compound, space group, system, observed, method, remark, result
ordered Sc0.5In0.5N, "R-3m, no. 166", -2.25% [0001] uniaxial strain, -, HSE03, -, calculated smallest direct gap 3.613 eV
fcc Co, -, -, "volume 11.13 Å³/atom (291 K, diffraction)", GGA-PBE, -, volume 10.9 Å³/atom
InGaNAs, "P3m1, no. 156", "biaxially strained by +2% in the (0001) plane, cell otherwise fixed", -, GGA-PBEsol, -, mean distance to the nearest neighbour 2.218 Å; shortest distance from Ga to its first shell of neighbours 1.923 Å; longest distance from Ga to its first shell of neighbours 2.472 Å
Ta2Nb3VN6, P3m1, P3m1 order with 0% unlike pairs, -, r²SCAN+rVV10, doubtful: it includes the strain energy of another functional's geometry, energy of formation -1.42 eV/atom
HfReS2Se2, "P3m1, no. 156", -, -, DFT-LDA, -, density of states within about 0.2 eV of the Fermi level 0.534 states/eV per atom
ordered ZnS0.5Se0.5, "P-4m2, no. 115", biaxially strained by -1.5% in the (110) plane, -, GGA-PBE, -, static permittivity 9.9
WMo3Se2Te6, "P3m1, no. 156", biaxially strained by +1.5% in the (0001) plane, -, rev-vdW-DF2, -, "hole mass (harmonic mean over directions) 1.398 m_e; energy relative to the unstrained cell 5.217 meV/atom; mean in-plane stress, positive in tension 2.338 GPa"
WRuO4, "Pmmm, no. 47", -, -, GGA-PBEsol, "doubtful: the average over energy may be far from the value at the Fermi level itself, and can even change the other way", density of states within about 0.4 eV of the Fermi level 0.502 states/eV per atom
ordered Hf0.5Zr0.5O2, "I-4m2, no. 119", -, "Hf0.5Zr0.5O2 (alloy, Pca21): static permittivity 36 (10 nm film, 1 kHz, zero bias, oxygen-rich (10 s ozone dose), ferroelectric, small-signal capacitance)", GGA-PBEsol, -, static permittivity 14.1
AuGaO3, "C2/c, no. 15", -, -, GGA-PBE, -, energy of formation -0.84 eV/atom
W2CSi, R-3m, -, -, PBEsol+SOC, doubtful: it includes the strain energy of another functional's geometry, energy of formation 0.06 eV/atom
Al4Sb3As, P-43m, -, -, WC, -, mean electron mass 0.17 m_e
beta-SnSe, "Cmcm, no. 63", biaxially strained by -0.8% in the (010) plane, unstrained SnSe (Fm-3m): volume 27.27 Å³/atom (diffraction), rev-vdW-DF2, -, volume 26.4 Å³/atom
LiZnNbO4, "P4122, no. 91", biaxially strained by -1% in the (100) plane, unstrained LiZnNbO4 (P4322): volume 11.09 Å³/atom (diffraction), SevenNet-0 (machine-learned potential), -, volume 11.5 Å³/atom
YBiIn2O6, "P-3m1, no. 164", -, -, GGA-PBEsol, -, volume 14.6 Å³/atom
BaNi2GeSn, "I4mm, no. 107", +2% [110] uniaxial strain, -, GGA-PBE, -, calculated band gap 0.00 eV
anti-CdI2-type Ti2O, -, -, -, GGA-PBEsol, -, "resistivity times mean free path, ρλ (in the basal plane) 22.40 10⁻¹⁶ Ω m²; resistivity times mean free path, ρλ (along c) 10.65 10⁻¹⁶ Ω m²"
ordered Ge0.25Si0.75O2, "C2, no. 5", -, -, SCAN, -, volume 14.1 Å³/atom
GeSi2, "C2/m, no. 12", +1.5% [100] uniaxial strain, -, HSE06@PBE, -, calculated smallest direct gap 0.888 eV
TiPtSi2, Pmn21, +0.75% biaxial strain in the (001) plane, -, SevenNet-l3i5 (machine-learned potential), -, volume 14.9 Å³/atom
CuPtSb, F-43m, -, -, DFT-LDA, -, density of states within about 0.2 eV of the Fermi level 0.447 states/eV per atom; mean Fermi velocity 8.972 10⁵ m/s; shear modulus (Hill average) 4.08 GPa; Young's modulus (Hill average) 12.13 GPa; elastic constant C11 149.9 GPa; elastic constant C12 148.5 GPa
ordered Sn0.2Si0.8C, "R3m, no. 160", biaxially strained by +4.5% in the (0001) plane, -, GFN1-xTB (tight binding), -, calculated smallest direct gap 2.905 eV
Sn2GeSiO8, "Cmm2, no. 35", biaxially strained by +1.5% in the (010) plane, -, MACE-MPA-0 (machine-learned potential), -, lowest optical phonon at the zone centre (negative if imaginary) 140.7 cm⁻¹
BaCaZr2O6, P4/mmm, on the lattice of SrCaZr2O6, -, LAK, -, calculated band gap 3.96 eV